Calculated properties

Q: What does GGA-PBEsol give for Rb2ZnCl2Br2 (I4/mmm)?
A: The ρ is 3.765 g/cm^3, the average nearest-neighbor distance is 2.757 Å, the lattice constant a is 5.001 Å, the cell length c is 16.47 Å and the average nearest-neighbor distance at the 6-coordinate Zn site is 2.517 Å.

Task: estimate the GGA-PBEsol result for HfSr3GeO7 (I4mm).
Answer: average electron effective mass 0.52 m_0

Task: estimate the rSCAN result for NiRu2Mo (P4/mmm).
Answer: D(E) averaged from about 0.2 eV below to about 0.2 eV above E_F 0.644 states/eV per atom and average Fermi velocity 4.711 10⁵ m/s

Q: What does r²SCAN give for LaIrFeB2 (I-4m2)?
A: The ρ is 9.170 g/cm^3, the average nearest-neighbor distance is 2.286 Å, the lattice constant a is 3.812 Å, the cell length c is 10.18 Å and the average nearest-neighbor distance at the 16-coordinate La site is 3.199 Å.

Q: What does GGA-PBEsol give for Ga2Al2PSb3 (C2) (remark: doubtful)?
A: The average ε_∞ is 13.76 and the n_avg (long-wavelength limit, mean over directions) is 3.710.

Task: estimate the HSEsol result for a 2D form of scandium chloride (ScCl3).
Answer: valence band maximum below the vacuum level 9.15 eV

Q: What does LDA give for Al2Mg2Se5 (P-3m1) (at 2 gigapascals)?
A: The average electron effective mass is 0.18 m_0.

When unstrained YN (Fm-3m) is measured, the volume is 14.65 Å³/atom (diffraction).
Q: What does HSE give for rock-salt YN (Fm-3m) (-1.6% biaxial strain in the (110) plane)?
A: The atomic volume is 14.2 Å3/atom.

Task: estimate the LDA result for YSc2GaN4 (Cm) (remark: doubtful: it includes the strain energy of another functional's geometry).
Answer: ΔE_f -1.67 eV atom⁻¹

Task: estimate the MACE-MPA-0 (machine-learned potential) result for CuCa4O5 (I4/m).
Answer: atomic volume 13.3 Å3/atom

Q: What does r²SCAN give for lithiotantite (Ta3LiO8) (remark: without LO-TO splitting)?
A: The maximum zone-center phonon frequency (no LO-TO splitting) is 925 1/cm.

Q: What does r²SCAN give for LiIrPb2O6 (R3)?
A: The lattice constant a is 5.582 Å, the cell length c is 13.98 Å, the ρ is 9.370 g/cm^3 and the average nearest-neighbor distance is 2.030 Å.

Q: What does PET-OMat-S (machine-learned potential) give for Al5Ru6Ti (Cmmm)?
A: The Hill-averaged shear modulus G_H is 94.82 GPa, the Hill Young's modulus E_H is 245.2 GPa, the Poisson's ratio (Voigt–Reuss–Hill average) is 0.293, the isotropic aggregate V_P is 6.386 km s⁻¹, the S-wave velocity of the polycrystalline material is 3.457 km s⁻¹ and the Θ_D (elastic) is 479.2 K.

Q: What does HSEsol give for MgVBr6 (R-3) (+1.5% biaxial strain in the (0001) plane)?
A: The total magnetic moment per atom is 0.12 μB per atom.

Task: estimate the SevenNet-0 (machine-learned potential) result for Co8MoWTi2 (P3m1) (shear strain of +1.8% between the [0001] and [1-100] directions).
Answer: strain energy E_s 0.220 meV/atom and tangential stress 0.313 GPa

Task: estimate the GGA-PBEsol result for MnMgTeO6 (P312) (at 4 gigapascals) (remark: not the ground state).
Answer: calculated band gap E_g 1.03 eV

Q: What does vdW-DF2 give for Sn2Be2P3Sb (C2)?
A: The compression modulus is 56 GPa.

Q: What does mBEEF give for AuSrO2 (P4/mmm)?
A: The D(E) averaged from about 0.2 eV below to about 0.2 eV above E_F is 0.110 states/eV per atom.

Q: What does LDA give for Hg3MgSe4 (Amm2) (remark: doubtful: it includes the strain energy of another functional's geometry)?
A: The ΔE relative to the I-42m configuration is -1.661 meV/atom.

Q: What does r²SCAN give for Ag3PSe4 (Pmn2_1) ((001) biaxial strain, ε_∥ = +3%, ε_⊥ = 0)?
A: The average nearest-neighbor distance is 2.399 Å, the shortest Se nearest-neighbour distance is 2.233 Å and the longest Se–neighbour distance in the first coordination sphere is 2.260 Å.

Task: estimate the PET-MAD-S 1.6 (machine-learned potential) result for Ca4Bi2O (I4/mmm) (+1.5% uniaxial strain along [100]).
Answer: strain energy E_s 1.469 meV/atom and longitudinal stress in uniaxial tension (+) or compression (−) 1.206 GPa

Task: estimate the MACE-MPA-0 (machine-learned potential) result for ZrInN2 (Imma).
Answer: ΔE_f -0.55 eV atom⁻¹

Task: estimate the optB86b-vdW result for C10H2Cl2O2S2 (P2_1/c).
Answer: calculated band gap E_g 0.76 eV

Q: What does GGA-PBEsol give for Hf3IrHg2Al3 (P-62m) (at 12 GPa)?
A: The 589 nm reflectivity is 49.17 %, the refractive index at 589 nm is 3.683, the extinction coefficient at 589 nm is 2.655, the refractive index at 193 nm is 1.732 and the extinction coefficient at 193 nm is 2.380.